First-principles data

formula & symmetry & case & observed & method & remark & formation energy [eV atom⁻¹] \\
\hline
InGaSe$_{2}$ (indium gallium selenide) & #12 & - & - & PET-OMat-S+D3(BJ) (machine-learned potential) & - & -0.5 \\
Sr$_{3}$Zr$_{2}$RuO$_{9}$ (strontium zirconium ruthenium oxide) & #164 & - & - & DFT (PBEsol) & - & -2.9 \\
MgZnSSe & #24 & - & - & DFT (PBEsol) & - & -1.0 \\
RuNiSi$_{4}$ (ruthenium nickel silicide) & #12 & - & - & DFT (PBE) & doubtful: it includes the strain energy of another functional's geometry & -0.4 \\
1T-TiSe$_{2}$ & - & 2D form, 1-layer & - & PET-OMat-S (machine-learned potential) & doubtful: it includes the strain energy of another functional's geometry & -1.1 \\
InGaS$_{3}$ (indium gallium sulfide) & #155 & - & - & PBE+D4 & doubtful: it includes the strain energy of another functional's geometry & -0.7 \\
intermetallic Zr$_{2}$Ga & #140 & - & formation enthalpy -160 kJ/mol (give or take 0.022, by direct synthesis calorimetry) & PET-MAD-S 1.6 (machine-learned potential) & - & -0.6 \\
CsRb$_{3}$I$_{2}$Br$_{2}$ & #139 & - & - & PBEsol+D3(BJ) & - & -1.9 \\
Ta$_{2}$NbVO$_{10}$ (tantalum niobium vanadium oxide) & #6 & - & - & DFT (PBE) & - & -2.6 \\
PtPdSi$_{2}$ (platinum palladium silicide) & #26 & - & - & vdW-DF & doubtful: it includes the strain energy of another functional's geometry & -0.4 \\
Mg$_{2}$ZnCd$_{5}$O$_{8}$ (magnesium zinc cadmium oxide) & #6 & - & - & MACE-MPA-0+D3(BJ) (machine-learned potential) & - & -1.6 \\
TiIrO$_{4}$ (titanium iridium oxide) & #65 & - & - & revTPSS & doubtful: it includes the strain energy of another functional's geometry & -1.8 \\
RuHfSr2O6 & P4/mmm, no. 123 & - & - & MACE-MPA-0 (machine-learned potential) & - & -2.7 \\
α-MoSi$_{2}$ & - & - & formation enthalpy -132 kJ/mol, or -0.455 eV/atom (298 K, Knudsen effusion) & DFT (PBEsol) & - & -0.6 \\
Cd3Zn2S3Se2 & R3m & - & - & PET-OMAD-S (machine-learned potential) & - & -0.7 \\
intermetallic Ni$_{3}$Sn$_{4}$ & #12 & - & formation enthalpy -168 kJ/mol, or -0.2487 eV/atom (solution calorimetry in liquid tin) & DFT (PBEsol) & - & -0.3 \\